First-principles data

compound, symmetry, case, method, remark, result, expt.
Nb₂C(112̄0) surface, No. 164, 6.2 Å film, DFT (PBEsol), -, specific surface energy 3.36 J/m^2, -
In₂GaSbAs₂, No. 156, "neutral As-on-Ga antisite defect (AsGa), 24-atom cell, from the pure elements", MACE-MPA-0 (machine-learned potential), -, ΔEf 1.25 eV, -
cubic BaZrO₃, -, "substitutional vanadium on the Zr site, 1 in 8", DFT (PBEsol), doubtful, largest on-site spin moment 0.901 μ_B, -
Mg₄Ge₂SnSiN₈, No. 1, -, optB88-vdW, doubtful, harmonic mean of the directional hole effective masses 2.106 m_0, -
VZn₃(111) surface, No. 221, 4.3 Å film, DFT (PBEsol), -, mean nearest-neighbour (NN) spacing 2.497 Å; slab thickness between the outermost nuclei 2.613 Å; shortest interatomic distance 2.497 Å, -
VCoSi, F-43m, -, PET-OMat-S (machine-learned potential), -, polycrystalline longitudinal sound velocity 7.434 km/s; S-wave velocity of the polycrystalline material 4.079 km/s; Debye temperature from elastic constants 571.8 K, -
ZrCuSi₂, No. 129, "neutral vacant Zr site (VZr), 32-atom cell", DFT (PBEsol), -, electronic density of states near the Fermi level (within about 0.4 eV) 0.390 states/eV per atom, -
Mn3Si, Fm-3m, -, PET-OMat-S (machine-learned potential), -, mean atomic volume 11.1 Å^3/atom, volume = 11.71 Å³/atom (diffraction)
PdSbSe, No. 198, "neutral Pd-on-Se antisite defect (PdSe), 24-atom cell, from the pure elements", DFT (PBEsol), -, ΔEf 1.33 eV, -
PdPtS₂, -, "slab model of the (100) surface, about 9 Å thick ({101} on the underlying tetragonal axes)", DFT (r2SCAN), -, computed band-gap energy 0.38 eV, -
In₂AlP₂Sb(100) surface, No. 44, 10.5 Å film, DFT (PBE), -, E_vac − E_VBM 4.91 eV, -
NiClBr, No. 160, -, PET-OMat-S+D3(BJ) (machine-learned potential), -, formation energy from the elements -0.75 eV/atom, -
TaMoW2CN3, P3m1, -, PET-OMat-S (machine-learned potential), -, formation energy from the elements -0.47 eV/atom, -
Ti₈C₅, No. 166, "substitutional B on the C site (BC) (site 3 of 3), 1 in 10", DFT (PBEsol), -, electronic density of states near the Fermi level (within about 0.4 eV) 0.553 states/eV per atom, -
SnGe₇, No. 25, "neutral Ge-on-Sn antisite defect (GeSn), 32-atom cell, Sn-rich", PET-MAD-S 1.6 (machine-learned potential), -, ΔEf -0.15 eV, -
Mg17Tl6Al6, C2, "neutral Tl vacancy (next to 1 Al, 9 Mg and 2 Tl), 29-atom cell, from the pure elements", vdW-DF, doubtful: it includes the strain energy of another functional's geometry, ΔEf -1.08 eV, -